{"formula": "antifluorite disodium selenide", "case": "under biaxial strain of +3% in the (001) plane, other dimensions fixed", "xc": "HSE06@PBE", "calculated Eg^dir [eV]": 2.713}
{"formula": "Pt2Al3", "sg": "P-3m1, trigonal", "case": "uniaxial strain ∥ [0001]: +1%, transverse dimensions constant", "xc": "DFT (PBEsol)", "calculated band-gap energy [eV]": 0.0}
{"formula": "TiTa2Ru3", "sg": "P4/mmm, tetragonal", "xc": "MACE-MPA-0 (machine-learned potential)", "bulk modulus B [GPa]": 221}
{"formula": "ScAlN2", "sg": "P-4m2", "xc": "DFT (PBE)", "hole effective mass (harmonic mean over directions) [mₑ]": 1.938}
{"formula": "wurtzite InN", "sg": "P63mc", "case": "-0.8% biaxial strain in the (0001) plane", "xc": "HSE06+D3(BJ)", "calculated Eg^dir [eV]": 0.721, "expt.": "unstrained InN (P63mc): band gap 0.67 eV (direct)"}
{"formula": "Cr3Si-type V3Co", "case": "constrained to the V3Rh lattice", "xc": "vdW-DF-C09", "magnetization M [Bohr magnetons per atom]": 0.0}
{"formula": "hexagonal zinc monosulfide", "case": "[0001] axis strained uniaxially by +2.4%", "xc": "DFT-LDA", "calculated Eg^dir [eV]": 2.263, "expt.": "unstrained ZnS (2H, P63mc): band gap 3.91 eV (2 K, gap at Gamma)"}
{"formula": "AlB2-type TaB2", "sg": "P6/mmm", "case": "+5.4% shear strain between [1-100] and [0001]", "xc": "DFT (PBEsol)", "lowest zone-center optical phonon frequency (negative if imaginary) [cm⁻¹]": 380.0, "EPC constant λ": 0.939, "conduction-electron mean free path at 300 K [nm]": 6.226}
{"formula": "Ga3NP2", "sg": "I-4m2, tetragonal", "case": "biaxially strained by -0.75% in the (001) plane", "xc": "DFT (PBEsol)", "lowest zone-center optical phonon frequency (negative if imaginary) [cm⁻¹]": 87.98, "lattice thermal conductivity (κxx + κyy + κzz)/3 at 300 K [W/(m·K)]": 34.13, "phonon thermal conductivity perpendicular to the c-axis at 300 K [W/(m·K)]": 37.06, "lattice thermal conductivity (κxx + κyy + κzz)/3 at 300 K with one isotope per element [W/(m·K)]": 35.32}
{"formula": "InAl2BN4", "sg": "P-42m, tetragonal", "case": "[001] axis strained uniaxially by +1%", "xc": "GLLB-SC", "hole effective mass (harmonic mean over directions) [mₑ]": 0.611}
{"formula": "AgLa", "sg": "Pm-3m, cubic", "xc": "r2SCAN meta-GGA", "remark": "doubtful", "modulus of rigidity (Hill average) [GPa]": 15.22, "Young's modulus E in the Hill approximation [GPa]": 41.81, "Poisson's ratio νH in the Hill approximation": 0.373}
{"formula": "rock-salt strontium monoselenide", "case": "uniaxial strain ∥ [001]: +1.5%, transverse dimensions constant", "xc": "MS2", "remark": "doubtful", "me* [mₑ]": 0.40}
{"formula": "ZrWAlC", "sg": "P-6m2, hexagonal", "xc": "DFT (PBE)", "average volume per atom [Å³/atom]": 15}
{"formula": "Nb3MoN4", "sg": "P-6m2, hexagonal", "xc": "DFT (PBEsol)", "ρ [g/cm^3]": 8.692, "mean nearest-neighbour (NN) spacing [Å]": 2.175, "unit-cell parameter a [Å]": 2.944, "unit-cell parameter c [Å]": 10.96, "average nearest-neighbor distance at the 6-coordinate Mo site [Å]": 2.156}
{"formula": "nickel monohydride", "sg": "Fm-3m, cubic", "xc": "DFT (PBE)", "formation enthalpy [eV atom⁻¹]": 0.0, "expt.": "formation enthalpy -4.4 kJ/mol"}
{"formula": "hexagonal lanthanum oxysulphide", "case": "biaxially strained by +0.8% in the (0001) plane", "xc": "r2SCAN meta-GGA", "unit-cell parameter a [Å]": 4.087, "unit-cell parameter c [Å]": 6.907, "ρ [g/cm^3]": 5.682, "mean nearest-neighbour (NN) spacing [Å]": 2.529, "minimum first-shell distance around La [Å]": 2.397, "longest La bond length in the first coordination shell [Å]": 2.443, "expt.": "unstrained La2O2S (Ce2O2S type, P-3m1): a = 4.04, c = 6.89 Å; unstrained La2O2S (P-3m1): density 5730 kg/m³"}
{"formula": "vanadium(II) oxide", "sg": "Pm-3m, cubic", "case": "constrained to the NbO lattice", "xc": "DFT (PBEsol)", "magnetization M [Bohr magnetons per atom]": 0.1}
{"formula": "HfNbTiN3", "sg": "I4mm, tetragonal", "xc": "PET-OMat-S (machine-learned potential)", "bulk modulus B [GPa]": 260}
{"formula": "NiAgCu2", "sg": "I4/mmm", "xc": "EAM (force field)", "elastic stiffness c44 [GPa]": 44.69, "Poisson's ratio νH in the Hill approximation": 0.414, "longitudinal sound velocity vl (polycrystalline) [km s⁻¹]": 3.924, "shear sound speed (polycrystalline) [km s⁻¹]": 1.502, "elastic Debye temperature θD [K]": 213.9}
{"formula": "B2 MgY", "sg": "Pm-3m, cubic", "case": "uniaxial strain ∥ [110]: +2.4%, transverse dimensions constant", "xc": "MEAM (force field)", "lowest zone-center optical phonon frequency (negative if imaginary) [cm⁻¹]": 144.8}
{"formula": "rock-salt burnt lime", "xc": "DFT (PBE)", "average volume per atom [Å³/atom]": 14, "expt.": "volume 13.94 Å³/atom (298 K, diffraction)"}
{"formula": "RhCu", "sg": "P3m1, trigonal", "xc": "DFT-LDA", "average volume per atom [Å³/atom]": 12}
{"formula": "B2NP", "sg": "Cm, monoclinic", "case": "[010] axis strained uniaxially by +1.5%", "xc": "PBE+D3(BJ)", "bulk modulus B [GPa]": 184}
{"formula": "CaCN2", "sg": "R-3m", "case": "+0.75% biaxial strain in the (0001) plane", "xc": "DFT (PBEsol)", "average volume per atom [Å³/atom]": 14, "expt.": "unstrained CaCN2 (R-3m): volume 14.54 Å³/atom (diffraction)"}